DFT results

β-YPS [C2/m], +1.5% uniaxial strain along [010] by MACE-MPA-0 (machine-learned potential) → energy difference ΔE with respect to the unstrained lattice 0.958 meV/atom, uniaxial stress σ (positive in tension) 1.570 GPa
SnGe [P63mc] by r2SCAN+D3(BJ) (remark: doubtful: it includes the strain energy of another functional's geometry) → ΔE relative to P3m1 -50.83 meV/atom
CuNbO3 [R-3c], +2% biaxial strain in the (0001) plane, other dimensions held by SevenNet-l3i5+D3(BJ) (machine-learned potential) → energy difference ΔE with respect to the unstrained lattice 13.55 meV/atom, average in-plane stress (tensile positive) 9.131 GPa
BiSbSe2Te, freestanding sheet, +1% biaxial strain in its plane by HSE06@PBE → CBM depth below vacuum 4.77 eV
tetragonal copper tetraiodomercurate, +2.4% uniaxial strain along [110], other dimensions held by HSE06 → calculated min. direct gap 1.699 eV [experimental value: Cu2HgI4 (I-42m): band gap = 1.96 eV (film, optical measurement)]
Ba2LaNbS6 [C2/m], +1.6% biaxial strain in the (001) plane by PBE → harmonic average of the effective mass of holes over crystal directions 1.320 m_0, energy difference ΔE with respect to the unstrained lattice 2.529 meV/atom, average in-plane stress (tensile positive) 0.960 GPa
Y3AlO6 [R3], -1.2% uniaxial strain along [11-20] by HSE06@PBE → calculated energy gap 6.45 eV
WNi [P4/mmm] by CHGNet 0.3.0 (machine-learned potential) → volume per atom 13.2 Å³/atom
InGa4As2Sb3 [I-4m2], +2.4% biaxial strain in the (001) plane by PBEsol (remark: doubtful) → energy difference ΔE with respect to the unstrained lattice 7.395 meV/atom
La2S2Te [I4/mmm], at 2 GPa by PBE → calculated energy gap 1.06 eV
AlGe2TaO6 [Fm-3m] by LDA → volume per atom 11.0 Å³/atom
rubidium tetrachloroplatinate(II) [P4/mmm] by PBE (remark: without LO-TO splitting) → highest optical phonon frequency at Γ 314 cm⁻¹
Pb2ZrRuO6 [Pmm2] by LDA → density 8.997 g/cm3, mean nearest-neighbour (NN) spacing 2.082 Å, length of lattice vector a 3.994 Å, b lattice parameter 8.077 Å, unit-cell parameter c 4.021 Å, average nearest-neighbor distance at the 5-coordinate Ru site 1.982 Å
NiSi [Pmmn] by PBEsol → density of electronic states g(E) within roughly 0.2 eV on either side of the Fermi level 0.290 states/eV per atom, mean carrier speed at the Fermi energy 5.759 10⁵ m/s
beta-HgS [F-43m] by LDA → volume per atom 24.7 Å³/atom [experimental value: volume = 25.05 Å³/atom (diffraction)]
Al6P2As3Sb [P3m1] by SCAN (remark: doubtful: it includes the strain energy of another functional's geometry) → E_f -0.25 eV/atom